Computed values

Within r²SCAN, SrPt<sub>3</sub>As [P4mm, no. 99] is found to have a formation energy per atom of -0.78 eV per atom.
GaAl<sub>2</sub>P<sub>3</sub> [Cc, no. 9] was studied in HSE06+D3, where its formation energy per atom equals -0.62 eV per atom.
Within r²SCAN, CuAlGeTe4 [I-4] is found to have a formation energy per atom of -0.27 eV per atom.
TlAs<sub>3</sub>O<sub>8</sub> [C2/c, no. 15] was studied in HSE, where its formation energy per atom equals -1.16 eV per atom.
Within r2SCAN+U, Er2Cu9Ti12O36 [P-3] is found to have a formation energy per atom of -2.60 eV per atom.
Within r2SCAN+U, MgV<sub>3</sub>O<sub>9</sub> [C2/c, no. 15] is found to have a formation energy per atom of -2.26 eV per atom.
TiTaN [P4/nmm, no. 129] was studied in r²SCAN, where its formation energy per atom equals -1.25 eV per atom.
Within r²SCAN, Ba<sub>2</sub>Ni<sub>2</sub>I [P-6m2, no. 187] is found to have a formation energy per atom of -0.64 eV per atom.
Within r²SCAN, Zr<sub>3</sub>NbC<sub>4</sub> [Pm-3m, no. 221] is found to have a formation energy per atom of -0.91 eV per atom.
ScSe<sub>3</sub> [Cmcm, no. 63] was studied in rev-vdW-DF2, where its formation energy per atom equals -1.06 eV per atom.
SrNi<sub>4</sub>Cu<sub>8</sub> [I4/mmm, no. 139] was studied in r²SCAN, where its formation energy per atom equals 0.01 eV per atom.
Sc<sub>5</sub>Mo<sub>2</sub>C<sub>7</sub> [Cmmm, no. 65] was studied in r²SCAN, where its formation energy per atom equals -0.56 eV per atom.
Within HSE06+D3, Bi<sub>2</sub>GeTe<sub>4</sub> [R-3m, no. 166] is found to have a formation energy per atom of -0.20 eV per atom. As measured, it has a formation enthalpy of -149.8 kJ/mol (powder, 298 K, EMF of concentration cells).
CrGeO4 [Cmmm] was studied in r2SCAN+U, where its formation energy per atom equals -1.96 eV per atom.
Zr<sub>6</sub>Tc<sub>5</sub>Au [P-3m1, no. 164] was studied in r²SCAN, where its formation energy per atom equals -0.46 eV per atom.
Within r²SCAN, K<sub>5</sub>Na<sub>3</sub>Nb<sub>5</sub>W<sub>3</sub>O<sub>24</sub> [P1, no. 1] is found to have a formation energy per atom of -2.59 eV per atom.
Pd<sub>2</sub>SbTe [P-6m2, no. 187] was studied in r²SCAN, where its formation energy per atom equals -0.40 eV per atom.
Within r²SCAN, SrLaZnRuO<sub>6</sub> [P2<sub>1</sub>, no. 4] is found to have a formation energy per atom of -2.39 eV per atom.
Cs2Ce2Se5 [Cmce] was studied in r2SCAN+rVV10, where its formation energy per atom equals -1.78 eV per atom.
LaY<sub>2</sub>Mg<sub>2</sub> [Cmcm, no. 63] was studied in r²SCAN, where its formation energy per atom equals -0.07 eV per atom.
Sr<sub>2</sub>Au<sub>2</sub>Sn [P4/mbm, no. 127] was studied in r²SCAN, where its formation energy per atom equals -0.75 eV per atom.
CuCd2BO4 [I-42m] was studied in HSE, where its formation energy per atom equals -1.30 eV per atom.
TmCu3S3 [R-3, rhombohedral] was studied in HSE, where its formation energy per atom equals -1.05 eV per atom.
Within r²SCAN, NbW [Cmmm] is found to have a formation energy per atom of -0.04 eV per atom.